Calculated properties

Crystal, Space group, System, Theory, V/N [A^3/atom], expt.
orthorhombic OsB2, Pmmn, at 1.5 GPa, LDA, 9.0, OsB2 (Pmmn) at ambient pressure: volume 9.18 Å³/atom (diffraction)
yttrium niobate, "F-43m, cubic", -, r2SCAN, 32.1, YNbO4 (C2/c): volume 12.22 Å³/atom (diffraction)
LaSc2S3, "P-3m1, trigonal", -, PBEsol, 19.3, -
ScPdAg4, F-43m, -, r2SCAN, 18.0, -
CaFe2SiP, "I4mm, tetragonal", -, r²SCAN-L, 14.6, -
Zr3Se2Te4, "P-3m1, trigonal", -, optB88-vdW, 29.7, -
YScC, P2/m, +1.6% uniaxial strain along [010], PBEsol, 20.0, -
yttrium oxide, "Pbcn, orthorhombic", at 15 GPa, SevenNet-l3i5 (machine-learned potential), 13.3, Y2O3 (Ia-3) at ambient pressure: volume 14.91 Å³/atom (diffraction)
Nb3Co2Al3, "P-62m, hexagonal", -, PBEsol, 15.0, -
OsGa3, "P42/mnm, tetragonal", under biaxial strain of +1.2% in the (001) plane, r2SCAN, 18.0, -
Ba2Ga2AlSi, "P-4m2, tetragonal", -, PBEsol, 26.6, -
TiVPd8, "P4/m, tetragonal", -, r2SCAN, 14.8, -